[r2SCAN meta-GGA] TiWNi2Si2 (P21/m), at 7.5 GPa: a-axis length = 6.019 Å, cell length b = 3.585 Å, c-axis lattice parameter = 6.859 Å, crystal density = 9.094 g/cm³, average nearest-neighbor distance = 2.343 Å, shortest W–neighbor distance in the first coordination shell = 2.537 Å
[r2SCAN meta-GGA] PbSnZnSe3 (I4mm): a-axis length = 4.249 Å, c-axis lattice parameter = 17.45 Å, crystal density = 6.622 g/cm³, average nearest-neighbor distance = 2.594 Å
[r2SCAN meta-GGA] scandium gold telluride (ScAuTe2) (R-3m, no. 166): a-axis length = 4.220 Å, c-axis lattice parameter = 20.55 Å, crystal density = 7.811 g/cm³, average nearest-neighbor distance = 2.973 Å
[r2SCAN meta-GGA] Sr3LaRuZnO8 (Amm2, no. 38), (100) plane strained biaxially by +0.8%: a-axis length = 5.529 Å, cell length b = 5.592 Å, c-axis lattice parameter = 12.69 Å, crystal density = 5.891 g/cm³, average nearest-neighbor distance = 2.124 Å, shortest O–neighbor distance in the first coordination shell = 1.920 Å
[HSE06 hybrid DFT] barium strontium oxide (BaSr3O8) (Fmmm, no. 69): a-axis length = 8.541 Å, cell length b = 8.976 Å, c-axis lattice parameter = 10.00 Å, crystal density = 4.575 g/cm³, average nearest-neighbor distance = 1.849 Å, shortest Sr–neighbor distance in the first coordination shell = 2.510 Å
[r2SCAN meta-GGA] zirconium nickel germanide (ZrNi2Ge) (P6_3/mmc, no. 194), (0001) plane strained biaxially by +1.6%: a-axis length = 4.094 Å, c-axis lattice parameter = 8.012 Å, crystal density = 8.032 g/cm³, average nearest-neighbor distance = 2.514 Å, shortest Ni–neighbor distance in the first coordination shell = 2.458 Å, maximum distance from Ni to its first-shell neighbors = 2.724 Å
[r2SCAN meta-GGA] cerium yttrium rhodium phosphide (CeY3Rh4P4) (C2, no. 5), (001) plane strained biaxially by -1%: a-axis length = 5.537 Å, cell length b = 14.16 Å, c-axis lattice parameter = 5.658 Å, crystal density = 7.056 g/cm³, average nearest-neighbor distance = 2.538 Å, shortest Rh–neighbor distance in the first coordination shell = 2.306 Å
[r2SCAN meta-GGA] Ba-Zn-Al compound Ba2Zn7Al (P-4m2, no. 115): a-axis length = 4.443 Å, c-axis lattice parameter = 11.20 Å, crystal density = 5.700 g/cm³, average nearest-neighbor distance = 2.777 Å
[r2SCAN meta-GGA] NbPd2 (Immm), at 12 GPa: a-axis length = 2.773 Å, cell length b = 3.877 Å, c-axis lattice parameter = 8.265 Å, crystal density = 11.43 g/cm³, average nearest-neighbor distance = 2.752 Å, shortest Nb–neighbor distance in the first coordination shell = 2.753 Å
[r2SCAN meta-GGA] Sn4SSe3 (C2/m, no. 12): a-axis length = 13.98 Å, cell length b = 4.224 Å, c-axis lattice parameter = 7.304 Å, crystal density = 5.813 g/cm³, average nearest-neighbor distance = 2.957 Å, β (conventional cell) = 99.97 deg
[HSE06 hybrid DFT] Fr2KI3 (P-3m1), P-3m1 order with 33% unlike pairs: a-axis length = 5.406 Å, c-axis lattice parameter = 13.45 Å, crystal density = 4.223 g/cm³, average nearest-neighbor distance = 3.801 Å
[r2SCAN meta-GGA] Sr2YScAg4Zn4 (C2/m, no. 12): a-axis length = 17.05 Å, cell length b = 4.572 Å, c-axis lattice parameter = 7.931 Å, crystal density = 6.078 g/cm³, average nearest-neighbor distance = 2.817 Å, β (conventional cell) = 117.7 deg
[DFT (PBEsol)] wurtzite mercury(II) telluride: a-axis length = 4.603 Å, c-axis lattice parameter = 7.553 Å, crystal density = 7.866 g/cm³, average nearest-neighbor distance = 2.822 Å [lab value: HgTe (F-43m): density = 8.17 g/cm³]
[r2SCAN meta-GGA] In3Ga3PAs5 (R3, no. 146), under uniaxial strain of +1% in the [0001] direction: a-axis length = 7.128 Å, c-axis lattice parameter = 20.68 Å, crystal density = 5.251 g/cm³, average nearest-neighbor distance = 2.499 Å, shortest P–neighbor distance in the first coordination shell = 2.441 Å, maximum distance from P to its first-shell neighbors = 2.597 Å
[DFT (PBEsol)] U-Ir-Ga compound UIrGa5 (P4/mmm, no. 123): a-axis length = 4.287 Å, c-axis lattice parameter = 6.644 Å, crystal density = 10.59 g/cm³, average nearest-neighbor distance = 2.642 Å [lab value: a = 4.317, c = 6.745 Å]
[DFT (PBEsol)] KAgC2N2 (R-3m, no. 166), under uniaxial strain of -2% in the [1-100] direction: a-axis length = 4.125 Å, c-axis lattice parameter = 27.97 Å, crystal density = 2.373 g/cm³, average nearest-neighbor distance = 1.586 Å, shortest Ag–neighbor distance in the first coordination shell = 2.008 Å, maximum distance from Ag to its first-shell neighbors = 2.008 Å [lab value: unstrained KAgC2N2 (P-31c): density = 2.36 g/cm³ (298 K)]